Calculated properties

* TaIrSi (F-43m), -2.25% biaxial strain in the (001) plane, other dimensions held: hybrid DFT (HSE06) computed smallest direct gap 1.767 eV
* Be2ZnCdSe4 (Pm): PET-OMat-S (machine-learned potential) formation energy from the elements -0.69 eV per atom
* Sc3As2 (R-3m): DFT (LDA) atomic volume 21.3 Å^3/atom; vs experimental value: Sc3As2 (Pnma): volume = 20.49 Å³/atom (diffraction)
* AsOF (P2_1): HSE06+D3(BJ) computed smallest direct gap 5.803 eV
* Ca3PF3 (P21/m): r2SCAN+D3(BJ)-ATM me* 0.62 m_e
* C2Si3 (Cm): DFT (r2SCAN) (remark: without LO-TO splitting) highest-frequency Γ mode without LO–TO splitting 990 cm^-1
* B3AlP3As (Amm2), at 4.5 GPa: DFT (r2SCAN) longest As–X distance (X = first-shell neighbor) 2.247 angstrom, relative volume variation -3.282 %
* La3TaO7 (Cmcm), on the lattice of Y3TaO7: HSEsol computed electronic band gap 5.22 eV; vs experimental value: unstrained La3TaO7 (orthorhombic weberite, Cmcm): band gap = 4.6 eV
* scheelite-type BaWO4: hybrid DFT (HSE06) computed electronic band gap 6.34 eV
* CuIn2SnBi (P3m1): MACE-MPA-0 (machine-learned potential) GH 11.64 GPa, Hill Young's modulus EH 31.95 GPa, C11 52.73 GPa, C12 34.80 GPa, C13 35.41 GPa, C33 58.64 GPa
* AlGa3GeO8 (Cm): hybrid DFT (HSE06) computed electronic band gap 4.60 eV
* Sc3Ag2 (P-3m1): mBEEF density of electronic states g(E) within roughly 0.2 eV on either side of the Fermi level 0.952 states/eV per atom
* IrBiSe (P213): DD-PBE0+SOC computed smallest direct gap 1.036 eV
* Ba2Y2LiAg3 (I4mm): DFT-PBEsol atomic volume 27.5 Å^3/atom
* Hf4CN2 (I4/mmm): DFT-PBEsol density of electronic states g(E) within roughly 0.2 eV on either side of the Fermi level 0.466 states/eV per atom, GH 125.1 GPa, Hill Young's modulus EH 317.2 GPa, C11 429.4 GPa, C12 158.1 GPa, C13 121.5 GPa
* Ba2CuNiO4 (C2/m), -3% biaxial strain in the (001) plane: PBEsol+DMFT computed electronic band gap 1.25 eV
* Cd5HgS6 (P3m1): PET-MAD-S 1.6 (machine-learned potential) formation energy from the elements -0.73 eV per atom
* V3S2 (I4/mmm): HSE06+D3(BJ) atomic volume 12.7 Å^3/atom
* Zr2MoAu (Fm-3m), on the lattice of Ti2MoAu: PBEsol+SOC computed electronic band gap 0.00 eV
* PbCl4 (I-42m): r2SCAN+D3(BJ) lowest ω_opt(Γ) (< 0 if imaginary) 60.27 cm^-1
* In5NP3As (Imm2), -2% uniaxial strain along [100]: DFT (r2SCAN) lattice constant a 4.095 angstrom, b-axis length 4.013 angstrom, lattice parameter c 28.78 angstrom, mass per unit volume 5.308 g/cm3, mean nearest-neighbour distance 2.457 angstrom, minimum first-shell distance around N 2.262 angstrom
* WMo2STe3Se2 (Cm): BEEF-vdW formation energy from the elements -0.41 eV per atom
* AgCu (P6_3/mmc): DFT (r2SCAN) density of electronic states g(E) within roughly 0.2 eV on either side of the Fermi level 0.263 states/eV per atom, mean Fermi velocity ⟨vF⟩ 8.413 10⁵ m/s, directionally averaged bare plasma frequency 6.507 eV, Drude plasma frequency for light polarized in the basal plane 6.165 eV, unscreened plasma frequency along c 7.142 eV, direction-averaged resistivity scaling figure of merit (ρ0λ) 12.31 10⁻¹⁶ Ω m²
* Fr2MoAgCl6 (Fm-3m): DFT-PBEsol B0 34 GPa